Calculated properties

| Crystal | Symmetry | System | Functional | Result | experiment |
|---|---|---|---|---|---|
| InCd6Tl2Li3Te4Se8 | P2 | neutral Cd vacancy defect | r2SCAN+rVV10 | net magnetic moment of the vacancy supercell relative to the pristine supercell 0.00 Bohr magnetons | - |
| tetragonal cadmium diphosphide | - | - | HSE06 | theoretical minimum direct band gap 2.30 eV | band gap 2.06 eV (single crystal, 300 K) |
| BaNa2O2 | P-3m1 | - | r2SCAN+rVV10 | volume 17 Å^3/atom | - |
| CsSiTe2 | P1 | - | r2SCAN | formation energy per atom -0.6 eV/atom | - |
| Re2Ca2O7 | Cmc2_1 | - | r2SCAN | maximum atomic magnetic moment μ_max 0.84 Bohr magnetons; Js 0.00 T; E(lowest non-FM order) − E(FM) -98 meV per magnetic atom | - |
| Hf12Co15Al32 | P4/mmm | - | r2SCAN | ρ 7.58 g/cm^3; energy relative to competing phases 0 meV atom⁻¹; cohesion energy 4.98 eV/atom; total DOS at the Fermi energy 0.48 per eV per atom | - |
| Zn22Be3S24 | P1 | - | r2SCAN | energy relative to competing phases 50 meV atom⁻¹ | - |
| ZnBe3Te4 | P-43m | - | r2SCAN+rVV10 | shear modulus of elasticity 37 GPa; Young's modulus (Y) 91 GPa | - |
| Rh3Bi3O11 | Pn-3 | - | r2SCAN | volume 12 Å^3/atom | - |
| GaIn2Ni7N2 | Amm2 | - | revTPSS | ρ 8.96 g/cm^3; total DOS at the Fermi energy 0.34 per eV per atom | - |
| InGaAl2N4 | I-42m | - | r2SCAN | magnetic moment per atom 0.0 μ_B/atom | - |
| Au4Cu4K (0 1 0) surface | Cmmm | - | r2SCAN+rVV10 | E_surf 0.5 J/m^2 | - |